Computed values

In experiments on unstrained AlAs (F-43m), the volume is 22.67 Å³/atom (diffraction).
Task: estimate the LDA result for zinc-blende aluminum arsenide (F-43m) (under biaxial strain of +1.5% in the (001) plane).
Answer: volume 22.7 Å³ per atom

Q: What does OFR2 give for Ti2VNi intermetallic (P4/mmm)?
A: The volume is 13.9 Å³ per atom.